First-principles data

TiAu₄ (space group No. 87) by WC -> density of states within about 0.2 eV of the Fermi energy 0.704 states/eV per atom
SnSTe (space group No. 11) by DFT-HSE06 (remark: doubtful: it includes the strain energy of another functional's geometry) -> total-energy difference E − E_P2/m 21.75 meV per atom
FeNiS (space group No. 164) by rev-vdW-DF2 -> density of states within about 0.2 eV of the Fermi energy 0.808 states/eV per atom
Fe3B (space group I-42m), -3.6% biaxial strain in the (100) plane, other dimensions held by DFT-PBEsol -> average nearest-neighbor distance 2.062 Å, minimum first-shell distance around Fe 2.050 Å, maximum first-shell bond length around iron 2.746 Å
MnPd₄Pt (space group No. 12), (001) in-plane biaxial strain of +2% by DFT-r2SCAN -> magnetic moment 0.00 Bohr magnetons per atom
Sn₂BiSbSe₂S₃ (space group No. 8) by DFT-r2SCAN -> reflectance R at λ = 589 nm 47.97 %, refractive index at 589 nm 3.993, imaginary part of the refractive index at 589 nm 2.401, refractive index at 193 nm 1.077, imaginary part of the refractive index at 193 nm 1.586
Ir₂HgGa (space group No. 225) by DFT-PBEsol -> volume 15.4 Å3/atom
Na₂MnF₆ (space group No. 162) by DFT-PBEsol -> magnetic moment 0.33 Bohr magnetons per atom
hexagonal VB₂, (0001) in-plane biaxial strain of -2.4% by WC (remark: without LO-TO splitting) -> highest optical phonon frequency at Γ 1025 1/cm
InSbSeTe₂ (space group No. 160), at p = 6 GPa by DFT (LDA) -> volume 25.4 Å3/atom
Ga₅NAs₂Sb₂ (space group No. 160) by MACE-MPA-0 (machine-learned potential) -> volume 23.8 Å3/atom
Sc₂Sn₂O₇ (space group No. 12) by SevenNet-0 (machine-learned potential) -> volume 14.9 Å3/atom
OCl₂ (space group No. 141) by rev-vdW-DF2 (remark: doubtful) -> harmonic mean of the directional hole effective masses 1.890 m_e
Li₂CrBr₄ (space group No. 12), (010) in-plane biaxial strain of +0.8% by PBEsol+DMFT -> calculated band gap 1.98 eV
CdAg₄As₂ (space group No. 166) by MS-PBEl (remark: doubtful: it includes the strain energy of another functional's geometry) -> E_form 0.08 eV per atom
BiCrI₆ (space group No. 5) by r2SCAN+rVV10 -> magnetic moment 0.38 Bohr magnetons per atom
Mg₂HfPb (space group No. 123) by MS0 -> calculated band gap 0.00 eV
BaSrGeS₄ (space group No. 11), uniaxial strain ∥ [100]: -1.6% by DFT-r2SCAN -> harmonic mean of the directional hole effective masses 0.732 m_e, strain energy Es 0.903 meV per atom, longitudinal stress in uniaxial tension (+) or compression (−) -0.609 GPa
Sc₂InSe (space group No. 194) by sX-LDA -> density of states within about 0.2 eV of the Fermi energy 0.499 states/eV per atom
BaNb2O6 (space group Pmma), -1.2% biaxial strain in the (001) plane by DFT-HSE06 -> calculated band gap 3.24 eV; vs measured: unstrained BaNb2O6 (C2221): band gap = 3.84 eV (powder, diffuse reflectance)
LaInSeTe (space group R3m) by DFT-HSE06 -> crystallographic density Dx 5.487 g cm⁻³, average nearest-neighbor distance 3.150 Å, a-axis length 4.507 Å, c lattice constant 23.76 Å, mean distance between the indium site and the 6 closest atoms 3.430 Å
TiCu₂Al (space group No. 225) by DFT-PBEsol -> density of states within about 0.4 eV of the Fermi energy 0.473 states/eV per atom
BaSrPb2Se4 (space group P2/m) by PET-MAD-S 1.6 (machine-learned potential) -> compression modulus 45 GPa
Sc₂AlB₂N₅ (space group No. 160), at p = 1.5 GPa by PET-MAD-S 1.6 (machine-learned potential) -> volume 11.4 Å3/atom